{"compound": "Nb2S5", "space_group": "I4/mmm", "method": "DFT-LDA", "atomic volume [Å^3/atom]": 33.1}
{"compound": "Co3Pt3Al2", "space_group": "Fmmm", "method": "MACE-MPA-0 (machine-learned potential)", "atomic volume [Å^3/atom]": 13.5}
{"compound": "CaPb2Zr3O9", "space_group": "Amm2", "system": "+1% uniaxial strain along [010]", "method": "MACE-MPA-0 (machine-learned potential)", "atomic volume [Å^3/atom]": 15.2}
{"compound": "GeSb4Te4", "space_group": "P-3m1", "method": "rev-vdW-DF2", "atomic volume [Å^3/atom]": 31.1}
{"compound": "Sc2CoSiP4", "space_group": "P-6m2", "method": "DFT (PBEsol)", "atomic volume [Å^3/atom]": 19.5}
{"compound": "AuCu3-type LaBi3", "method": "DFT (r2SCAN)", "atomic volume [Å^3/atom]": 31.4}
{"compound": "Pb2Sn2Se3S", "space_group": "I4/mmm", "system": "at 1 GPa", "method": "PET-OMat-S (machine-learned potential)", "atomic volume [Å^3/atom]": 27.7}
{"compound": "2H-MoTe2", "space_group": "P63/mmc", "system": "+2% biaxial strain in the (0001) plane", "method": "rev-vdW-DF2", "atomic volume [Å^3/atom]": 26.1, "observed": "unstrained MoTe2 (P63/mmc): volume 24.96 Å³/atom (diffraction)"}